Calculated properties

r2SCAN predicts that monoclinic MnSb2S4 (C2/m) (-1.5% biaxial strain in the (001) plane) has a maximum spin magnetic moment on a single atom of 4.378 μ_B.
PBE+D3(BJ) predicts that MoSTe (R3m, no. 160) has a hole eff. mass (directional harmonic avg.) of 0.856 mₑ.
r2SCAN gives NiCuIn₂ (C2/m, no. 12) an atomic volume of 17.6 Å3/atom.
PBEsol predicts that Ag3Bi (Pmm2) (on the lattice of Ag3Sb) has a mean density of states in a window of roughly ±0.2 eV centred on EF of 0.263 states/eV per atom and an average electron speed at the Fermi level of 10.34 10⁵ m/s.
PBEsol+SOC gives ordered InP₀.₅Sb₀.₅ (R3̄m, no. 166) a mean density of states in a window of roughly ±0.2 eV centred on EF of 0.490 states/eV per atom and an average electron speed at the Fermi level of 7.664 10⁵ m/s.
PBEsol gives TlSe-type In₀.₅Ga₀.₅Se (biaxially strained by -1.5% in the (110) plane) an atomic volume of 24.1 Å3/atom.
PET-OMAD-S (machine-learned potential) gives Si (at p = 1.5 GPa) an atomic volume of 19.7 Å3/atom. Experiment gives Si (Fd-3m) at ambient pressure a volume of 20.02 Å³/atom (300 K, diffraction).
r2SCAN+rVV10 gives CdZnO2 (P4/mmm) an atomic volume of 11.8 Å3/atom.
PBEsol gives TiCr₃Al₂C₂ (P3m1, no. 156) (+3% strain along the [112̄0] axis, no transverse cell relaxation) a mean nearest-neighbor separation of 2.139 Å, a shortest center-to-vertex distance in the C coordination polyhedron of 1.943 Å and a longest center-to-vertex distance in the C coordination polyhedron of 2.078 Å.
r2SCAN gives γ-Si3N4 (Fd-3m) a theoretical smallest direct gap of 4.054 eV. Experiment gives it a band gap of 4.8 eV (cubic spinel, powder, soft X-ray absorption and emission spectroscopy).
PBE predicts that Pb2CoZnO4 (P4/mmm) has a mean density of states in a window of roughly ±0.2 eV centred on EF of 0.493 states/eV per atom, a spin polarization P close to the Fermi level of -69.43 % and a maximum spin magnetic moment on a single atom of 1.884 μ_B.
HSE06@PBE gives ordered SnS₁.₂₅Se₀.₇₅ (P3m1, no. 156) (biaxially strained by +2.4% in the (0001) plane) a theoretical bandgap energy of 1.22 eV. As measured, unstrained SnS1.25Se0.75 (alloy, P-3m1) has an optical gap of 1.71 eV (300 K, piezoreflectance).
HSE06 predicts that orthorhombic CrVO₄ (Cmcm, no. 63) (-1.5% strain along the [001] axis, no transverse cell relaxation) has a theoretical bandgap energy of 3.09 eV. When unstrained CrVO4 (orthorhombic CrVO4-type (phase III), Cmcm) is measured, the band gap is 2.62 eV (powder, 300 K, optical absorption).
GW (G0W0@PBE) gives AlSb a theoretical smallest direct gap of 2.345 eV. In experiments on it, the smallest direct gap is 2.22 eV (zincblende).
PBE+U predicts that CaTlNiO₄ (P2₁2₁2₁, no. 19) has an a-axis length of 5.724 Å, a b lattice parameter of 6.653 Å and a cell length c of 10.64 Å.
optB88-vdW gives Ag₃SBr (Fmm2, no. 42) (remark: doubtful: it includes the strain energy of another functional's geometry) an enthalpy of formation of -0.25 eV/atom.
MACE-MPA-0 (machine-learned potential) predicts that BaSrTi₂O₆ (Fm3̄m, no. 225) (biaxially strained by -1.5% in the (111) plane) has an E(ε) − E(0) of 6.829 meV atom⁻¹ and a half-trace of the in-plane stress tensor (compression negative) of -5.875 GPa.
PBEsol gives rhombohedral perovskite KNbO₃ (at p = 6 GPa) an a-axis length of 5.588 Å, a cell length c of 6.852 Å, a crystallographic density Dx of 4.839 g/cm^3, a mean nearest-neighbor separation of 2.075 Å, a shortest center-to-vertex distance in the Nb coordination polyhedron of 1.910 Å and a longest center-to-vertex distance in the Nb coordination polyhedron of 2.049 Å. In experiments on KNbO3 (orthorhombic, Amm2) at ambient pressure, the density is 4.617 g/cm³.
LDA gives WTi₃O₈ (C2/m, no. 12) (biaxially strained by +2% in the (001) plane) (remark: doubtful) an E(ε) − E(0) of 7.219 meV atom⁻¹ and a half-trace of the in-plane stress tensor (compression negative) of 5.764 GPa.
PBE gives a sheet of MnPTe3 a mean density of states in a window of roughly ±0.2 eV centred on EF of 0.692 states/eV per atom, a spin polarization P close to the Fermi level of -40.97 % and a maximum spin magnetic moment on a single atom of 1.641 μ_B.
PBE+U gives double perovskite Ca₂NiWO₆ a maximum spin magnetic moment on a single atom of 1.800 μ_B. Experimentally, it has an ordered moment of 1.94 μB (for Ni, at 10 K, by neutron diffraction, on a powder).
PBEsol gives GeSi₂O₆ (C222, no. 21) (uniaxial strain ∥ [100]: +1%) (remark: doubtful) a hole eff. mass (directional harmonic avg.) of 2.794 mₑ.
LDA+U predicts that CdCl2-type NiCl₂ (at p = 3 GPa) has a maximum spin magnetic moment on a single atom of 1.537 μ_B. Measurements on NiCl2 (R-3m) at ambient pressure find an ordered moment of 2.11 μB (for Ni).
PBE predicts that ordered In₀.₅Al₀.₅Sb (R3m, no. 160) (applied [112̄0]–[0001] shear of +2.25%) has a lowest ω_opt(Γ) (< 0 if imaginary) of 39.82 cm⁻¹.